crystal, space group, system, measured, method, atomic volume [Å³ per atom]
Bi2Cu2O2SSe, P4mm, uniaxial strain ∥ [001]: -1.2%, -, PBEsol+D3(BJ), 15.6
ordered LaHf0.75Zr0.25Ge, C2/m, -, -, MACE-MPA-0 (machine-learned potential), 25.4
wurtzite gallium monophosphide, -, (11-20)-plane biaxial strain: -2.25%, unstrained GaP (F-43m): volume 20.24 Å³/atom (diffraction), DFT-PBEsol, 19.4
Sr2CaO3, P-3m1, -, -, PET-OMat-S (machine-learned potential), 16.4
Sn2Si7C, R3m, (0001)-plane biaxial strain: -1.5%, -, DFT-HSE06, 20.0
PtMn3As, P-4m2, -, -, DFT-r2SCAN, 19.6
W2ZrS5Se, Cm, pressurized to 6 GPa, -, r2SCAN+rVV10, 18.2
Cu3Au3Ti2ZrHf3, Cmm2, -, -, BEEF-vdW, 17.8
ordered GeS0.25Se0.25Te0.5, R3m, pressurized to 3 GPa, -, DFT-r2SCAN, 23.2
Hg2CdSeTe2, P3m1, -, -, PBE0, 33.2
Ti2Au2C, R-3m, -, -, DFT-PBEsol, 14.3
NiFeMn2, Pmm2, -, -, DFT-HSE06, 10.0
CuZnBa4O6, C2/m, -, -, r2SCAN+rVV10, 17.1
BaAu2GaIn, F222, -, -, r2SCAN+SOC, 24.6
ordered Sc0.5In0.5N, R-3m, (0001)-plane biaxial strain: +1.6%, -, optB86b-vdW, 12.3
SnInAlSrO6, R3, -, -, r2SCAN+D3(BJ), 14.3
dinickel orthosilicate spinel, -, (110)-plane biaxial strain: +0.8%, "unstrained Ni2SiO4 (Fd-3m): volume 9.30 Å³/atom (296 K, diffraction)", DFT-PBEsol, 9.3
HfSnK2Se4, P2/m, -, -, mBEEF, 28.5
Hf3N, R-3c, -, -, DFT-HSE06, 17.4
InPd6Hf, P4/mmm, -, -, DFT-HSE06, 15.9
LiNO2, Imm2, -, -, PBEsol+D3(BJ), 9.8
Sn3Ge4C, P3m1, at 3 GPa, -, GFN1-xTB (tight binding), 22.5
Y4NS3, I4/mmm, -, -, optB88-vdW, 19.8
ordered Ta0.5Nb0.5W0.5Mo0.5, I4/mmm, -, -, DFT-r2SCAN, 16.7
GaSc2AlN4, Cm, -, -, DFT-PBEsol, 10.1
BiYOS2, Ima2, -, -, DFT-PBEsol, 20.0
Ta3W2Cu, P4/mmm, -, -, HSEsol, 16.0
ordered AlP0.75Sb0.25, R3m, uniaxial strain ∥ [0001]: -1.2%, -, DFT-PBEsol, 22.3
ordered Ga0.5Al0.5Te0.125Se0.875, P3m1, -, -, r2SCAN+D3(BJ), 25.4
AuCuGa2O4, P-6m2, at 16 GPa, -, MACE-MPA-0 (machine-learned potential), 10.9
ordered Ga0.8Al0.2P0.8Sb0.2, Imm2, -, -, DFT-r2SCAN, 21.8
MgPt3, Cmmm, -, MgPt3 (P4/mmm): volume 14.00 Å³/atom (diffraction), DFT-HSE06, 15.2